{"compound": "BiGa2P", "space_group": "No. 122", "method": "AK13", "theoretical electronic band gap [eV]": 0.27}
{"compound": "HfS4Sn", "space_group": "No. 156", "system": "uniaxial strain ε = +1.5% along [1-100]", "method": "SCAN0", "theoretical electronic band gap [eV]": 2.86}
{"compound": "La3LuP3Sb3Y2", "space_group": "No. 8", "method": "HSE06", "theoretical electronic band gap [eV]": 0.00}
{"compound": "Cu2In2MgSe5", "space_group": "No. 8", "method": "HSE06", "theoretical electronic band gap [eV]": 0.90}
{"compound": "delta-GaSe", "space_group": "P63mc", "system": "-2% uniaxial strain along [1-100]", "method": "LDA", "theoretical electronic band gap [eV]": 0.98, "experiment": "GaSe (P63mc): band gap 3.5 eV (film, 1 layer, 77 K, scanning tunnelling spectroscopy)"}
{"compound": "FeCu4S4", "space_group": "I-42m", "method": "r²SCAN", "theoretical electronic band gap [eV]": 0.00}
{"compound": "Na2GeMoN4", "space_group": "I-4", "method": "DD-r2SCANH", "theoretical electronic band gap [eV]": 3.50}
{"compound": "full-Heusler Pd2ScSn", "system": "+3% uniaxial deformation along [001], cell otherwise fixed", "method": "r²SCAN", "theoretical electronic band gap [eV]": 0.00, "experiment": "unstrained Pd2ScSn (Fm-3m): band gap 0 eV (a metal, no gap)"}
{"compound": "CoFeMoSi", "space_group": "No. 216", "method": "HSE06", "theoretical electronic band gap [eV]": 0.00}
{"compound": "AsCdRb", "space_group": "No. 129", "method": "HSE06", "theoretical electronic band gap [eV]": 0.80}
{"compound": "ordered AlAs0.2Sb0.8", "space_group": "No. 160", "system": "under 1.5 GPa pressure", "method": "AM05", "theoretical electronic band gap [eV]": 0.48}
{"compound": "CaYRh2", "space_group": "P4/mmm", "method": "HSE06", "theoretical electronic band gap [eV]": 0.00}